First-principles data

At the rVV10 level, C4H12F4O2S2Pb2 in P-1, #2 (under 4.5 GPa pressure) shows a cell volume per atom of 9.7 Å^3/atom.

At the PBEsol level, HfSe2 in P42/nmc shows a cell volume per atom of 23.0 Å^3/atom.

According to r2SCAN, TiNb5Ge3 in R3 has a cell volume per atom of 18.2 Å^3/atom.

At the HSE03 level, ordered YTe0.5S0.5 in P6_3/mmc, #194 shows a cell volume per atom of 24.6 Å^3/atom.

At the PET-OMat-S (machine-learned potential) level, Ca2Cd3Cu2 in C2/m, #12 ((001) in-plane biaxial strain of +0.8%) shows a cell volume per atom of 22.4 Å^3/atom.

According to r2SCAN, IrCu4Ag in P3m1, #156 (uniaxial strain ε = +1% along [11-20]) has a cell volume per atom of 13.1 Å^3/atom.

As measured, unstrained AgGaTe2 (I-42d) has a volume of 29.51 Å³/atom (diffraction). At the HSE06 level, AgGaTe2 in I-42d, #122 ((001) in-plane biaxial strain of +1%) shows a cell volume per atom of 31.1 Å^3/atom.

According to PBEsol, Ca2Ir2Al in Immm (+1.5% uniaxial strain along [001]) has a cell volume per atom of 20.3 Å^3/atom.

At the PBEsol level, Cu3ZnAl2 in Imma shows a cell volume per atom of 12.7 Å^3/atom.

At the r2SCAN level, Ta4IrZn3 in Pmmm, #47 shows a cell volume per atom of 15.8 Å^3/atom.

At the r2SCAN level, Cr2GeN in P63/mmc shows a cell volume per atom of 11.8 Å^3/atom.

According to HSE06, Cs2TlAlCl6 in Fm-3m, #225 ((111) in-plane biaxial strain of -1.5%) has a cell volume per atom of 31.6 Å^3/atom.

When C14H30Cl2N4O8 (P1) at ambient pressure is measured, the volume is 8.63 Å³/atom (293 K, diffraction). At the r2SCAN+D3(BJ) level, C14H30Cl2N4O8 in P1 (at 3 GPa) (remark: doubtful: the cell isn't fully relaxed) shows a cell volume per atom of 7.3 Å^3/atom.

At the r2SCAN level, ScAgHfS4 in Imma, #74 shows a cell volume per atom of 21.8 Å^3/atom.

According to PBEsol, Ba3Ag2Sb4 in C2/m has a cell volume per atom of 31.9 Å^3/atom.

At the r2SCAN+rVV10 level, ReMo2PtTe8 in P2/m shows a cell volume per atom of 25.8 Å^3/atom.

At the r2SCAN+D3(BJ) level, C10H4P2S2 in P2_1/c, #14 shows a cell volume per atom of 14.7 Å^3/atom.

At the MACE-MPA-0 (machine-learned potential) level, HfFe4Al8 in I4/mmm, #139 (under 5 GPa pressure) shows a cell volume per atom of 13.6 Å^3/atom.

According to rev-vdW-DF2, Ga7AlTe2Se6 in P3m1, #156 has a cell volume per atom of 26.3 Å^3/atom.

At the PBEsol level, LaFeGa3 in I4mm, #107 shows a cell volume per atom of 18.8 Å^3/atom.

At the r2SCAN level, Y2Ni4AlGe3 in P-4m2 (+3% uniaxial strain along [100]) shows a cell volume per atom of 15.9 Å^3/atom.

At the PBEsol level, Fe4CoPdMn2 in I4/mmm (remark: doubtful) shows a cell volume per atom of 11.1 Å^3/atom.

According to PBEsol, Ti2MoWAg6Al6 in Fmmm, #69 (uniaxial strain ε = -1.2% along [010]) has a cell volume per atom of 15.8 Å^3/atom.

According to r2SCAN+rVV10, Ta4ReS10 in Cm has a cell volume per atom of 19.0 Å^3/atom.

According to r2SCAN, ZnGa2SSe3 in P1, #1 has a cell volume per atom of 23.4 Å^3/atom.

At the PBEsol level, Cd2HgZn2Te5 in R3m, #160 (ordering with R3m symmetry, 10% of pairs unlike) shows a cell volume per atom of 31.8 Å^3/atom.

At the MACE-MPA-0 (machine-learned potential) level, Mg2MoO5 in Cmcm (at 10 GPa) shows a cell volume per atom of 11.5 Å^3/atom.

According to HSE06, Li3AsO4 in P-43n, #218 ((001) in-plane biaxial strain of -3%) has a cell volume per atom of 9.8 Å^3/atom.

As measured, unstrained C4H5IN2O (P-1) has a volume of 12.42 Å³/atom (296 K, diffraction). At the rVV10 level, C4H5IN2O in P-1, #2 ((010) in-plane biaxial strain of -4.5%) shows a cell volume per atom of 11.1 Å^3/atom.

At the MACE-MPA-0 (machine-learned potential) level, MgZrPt4Ga2 in Amm2, #38 shows a cell volume per atom of 16.9 Å^3/atom.

When C2H4O2SSe (Pc) at ambient pressure is measured, the volume is 11.87 Å³/atom (173 K, diffraction). At the PET-OMat-S+D3(BJ) (machine-learned potential) level, C2H4O2SSe in Pc, #7 (under 4.5 GPa pressure) shows a cell volume per atom of 9.7 Å^3/atom.

According to r2SCAN, W3GaC2 in P6_3/mmc, #194 has a cell volume per atom of 12.4 Å^3/atom.